Computed values

Al2 As1 Ga3 P4 (Imm2) | hybrid DFT (HSE06) | cell volume per atom 20.9 Å³ per atom
Cu1 Ga2 Pd1 (P4/mmm), using the PdCuAl2 cell parameters | AM05 | calculated E_gap 0.00 eV
Ba2 Ga2 Nb1 O10 Ta1 (P-1) | DFT (r2SCAN) (remark: doubtful: the cells may differ in a second way, such as a distortion that only some of them made, so their differences needn't come from the stated change) | enthalpy of mixing ΔH_mix from the C2/c end members BaGaTaO5 and BaGaNbO5 -0.805 meV per atom
Al5 Zn3 (R-3m) | MACE-MPA-0 (machine-learned potential) | VRH shear modulus G 16.90 GPa | modulus of elasticity (Hill average) 46.98 GPa | elastic stiffness coefficient c11 89.81 GPa | elastic stiffness coefficient c12 56.85 GPa | elastic stiffness coefficient c13 64.63 GPa | elastic stiffness coefficient c33 87.13 GPa
PtCoO2 (R-3m), at 15 GPa | DFT (r2SCAN) | lattice parameter along the a axis 2.765 Å | cell length c 17.68 Å | ρ 12.17 g/cm^3 | mean nearest-neighbor separation 1.895 Å | distance from cobalt to the closest atom in its first coordination shell 1.869 Å | maximum first-shell bond length around cobalt 1.869 Å; vs lab value: PtCoO2 (delafossite, R-3m) at ambient pressure: a = 2.82, c = 17.8 Å
BAl2As2Sb (Pm) | MACE-MPA-0 (machine-learned potential) | cell volume per atom 21.7 Å³ per atom
Mg1 O2 Zn1 (P-6m2) | GLLB-SC | calculated E_gap 3.06 eV; vs lab value: Mg1 O2 Zn1 (alloy, P63mc): band gap 4.5 eV (film)
Au2 Ni1 Zn1 (Pmmm) | vdW-DF2 | calculated E_gap 0.00 eV
Ag2CdGeSe2Te2 (C2), -1% uniaxial strain along [010] | r²SCAN+SOC (remark: doubtful: the gap is so narrow that the bands may be crossed or inverted) | calculated E_gap 0.14 eV
Pd5 Pt1 Sc4 Zr2 (C2/m) | DFT-PBEsol | formation enthalpy -0.85 eV per atom
cristobalite-type AlPO4 (I-4), +1.5% uniaxial strain parallel to [100] | DFT (LDA) | cell volume per atom 13.8 Å³ per atom; vs lab value: unstrained AlPO4 (P3221): volume 12.88 Å³/atom (298 K, diffraction)
Ca3 Ga1 O1 (Pm-3m) | hybrid DFT (HSE06) (remark: doubtful: it includes the strain energy of another functional's geometry) | formation enthalpy -1.39 eV per atom
Ag1 Rh1 V1 W1 (Pmmm) | DFT-PBEsol | bulk modulus 244 GPa
Mg2SnO4 (Cmc21) | DFT-PBEsol | cell volume per atom 10.7 Å³ per atom
HfNbZn2 (Fm-3m) | hybrid DFT (HSE06) (remark: doubtful: the cell is unstable against strain in DFT) | elastic stiffness coefficient c11 89.27 GPa | elastic stiffness coefficient c12 156.4 GPa | elastic stiffness coefficient c44 71.59 GPa
Ir3 Nb1 (Pm-3m), +2% uniaxial strain parallel to [110] | DFT (r2SCAN) | DOS near E_F (about ±0.2 eV) 0.356 states/eV per atom | mean Fermi velocity ⟨v_F⟩ 6.457 10⁵ m/s | energy difference ΔE with respect to the unstrained lattice 9.841 meV per atom | σ_uniaxial (tensile > 0) 10.32 GPa
Ca1 Mg1 Se2 (R3m) | DFT (r2SCAN) | formation enthalpy -1.79 eV per atom
Hf2 O8 Si1 Sn1 (Cmm2), using the Hf2SnTiO8 cell parameters | DFT-PBEsol | wavenumber of the lowest-lying optical phonon at the Brillouin zone centre (negative if imaginary) 85.19 cm-1
Ga1 Hf1 Ru2 (Immm) | hybrid DFT (HSE06) | cell volume per atom 15.1 Å³ per atom
Ag1 Al1 In1 La1 (F-43m) | DFT-PBEsol | longitudinal wave speed c_L in a polycrystal 3.254 km/s | transverse sound velocity v_t of the polycrystalline aggregate 0.828 km/s | Debye characteristic temperature from elastic data 99.27 K
Cu1 Mg3 Rh2 (Cmmm) | HSEsol (remark: without LO-TO splitting) | maximum zone-center phonon frequency (no LO-TO splitting) 343 cm-1
As8 Co1 Fe1 Mn2 (C2/m) | DFT-PBEsol | magnetic moment 0.08 μ_B/atom
Br1 I2 Sc1 (Cm) | DFT (LDA) | wavenumber of the lowest-lying optical phonon at the Brillouin zone centre (negative if imaginary) 28.32 cm-1
PbRuTeO6 (P312), at 5 GPa | vdW-DF2 | largest single-site spin moment (m_max) 1.410 Bohr magnetons